DFT results

Cu2MgCaSb2 (P-3m1, no. 164) by r²SCAN+D3(BJ) (remark: doubtful: it includes the strain energy of another functional's geometry) -> enthalpy of formation -0.5 eV per atom
HgAg2GeSe2Te2 (Ama2, no. 40) by HSE06 -> electronic DOS in a window of about ±0.4 eV centered on the Fermi energy 0.134 states/eV per atom
KLiAuAs (R3m) by r²SCAN -> calculated density 5.250 g/cm³, nearest-neighbor distance averaged over all atoms 2.734 angstrom, lattice constant a 4.499 angstrom, cell parameter along the c axis 17.21 angstrom, average nearest-neighbor distance at the 6-coordinate Au site 2.634 angstrom
Zr2La2O7 (Fd-3m, no. 227) by HSE06 -> lattice constant a 10.78 angstrom, calculated density 6.064 g/cm³, nearest-neighbor distance averaged over all atoms 2.163 angstrom, d_min(La–first shell) 2.335 angstrom, maximum first-shell bond length around lanthanum 2.634 angstrom; vs experiment: a = 10.786 Å (diffraction), density 6.05 g/cm³ (pyrochlore, ceramic, theoretical X-ray density, XRD lattice constant)
Al2Au2Ba (P4/nmm, no. 129), external pressure of 1 GPa by r²SCAN -> V/N 22 Å³/atom
In4AuNiLa12 (P-62m, no. 189) by GGA-PBEsol -> V/N 30 Å³/atom
VPb2O4 (I4/mmm, no. 139) by r²SCAN -> enthalpy of formation -1.8 eV per atom
Al3HfC2N2 (C2/m, no. 12), keeping the HfMo3C2N2 lattice by r²SCAN -> electronic DOS in a window of about ±0.2 eV centered on the Fermi energy 0.223 states/eV per atom
TaNa3Se4 (I-42m, no. 121) by SCAN (remark: doubtful: it includes the strain energy of another functional's geometry) -> enthalpy of formation -1.1 eV per atom
NiPdCoFe3 (P3m1, no. 156) by WC -> electronic DOS in a window of about ±0.2 eV centered on the Fermi energy 0.804 states/eV per atom, spin polarisation near the Fermi level -51.64 %, largest local spin magnetic moment μ_spin 2.665 μB
Pt2TiS2Se4 (P3m1, no. 156) by HSE06+D3(BJ) (remark: doubtful: it includes the strain energy of another functional's geometry) -> enthalpy of formation -0.7 eV per atom
LiCu2Sc3 (P4/mmm, no. 123) by PET-OMAD-S (machine-learned potential) -> B0 54 GPa